{"formula": "SnPtSe4", "sg": "C2/m, No. 12", "case": "atomically thin sheet, number of layers: 1", "xc": "HSEsol", "ionisation energy [eV]": 6.11}
{"formula": "3R-MoS2", "sg": "R3m, No. 160", "case": "atomically thin sheet, 3L", "xc": "PBE+D3(BJ)", "remark": "doubtful", "ionisation energy [eV]": 5.32, "lab value": "MoS2 (2H monolayer, P63/mmc): ionisation energy = 6.02 eV (monolayer, UPS)"}
{"formula": "LaSO", "sg": "Cmce, No. 64", "case": "(110) facet, 8.1 Å slab", "xc": "DFT-r2SCAN", "ionisation energy [eV]": 3.93}
{"formula": "rutile HfO2", "case": "(001) facet, 8.0 Å slab", "xc": "DFT-r2SCAN", "ionisation energy [eV]": 5.39}
{"formula": "Bi5SbSeTe8", "case": "neutral point defect Se_Te (site 2 of 8) in a sheet, supercell of 30 atoms", "xc": "r2SCAN+D4", "remark": "doubtful: the reference from which the result counts may be unsound", "ionisation energy [eV]": 5.51}
{"formula": "Al4PAs2Sb", "sg": "R3m, No. 160", "case": "(11-20) facet, 10.2 Å slab", "xc": "DFT-PBEsol", "ionisation energy [eV]": 5.02}
{"formula": "B3 AlAs", "case": "(110) facet, 22.3 Å slab", "xc": "LAK", "ionisation energy [eV]": 5.67, "lab value": "AlAs (F-43m): ionisation energy = 6 eV"}
{"formula": "In2GaSe3", "case": "atomically thin sheet", "xc": "DFT-PBEsol", "ionisation energy [eV]": 5.91}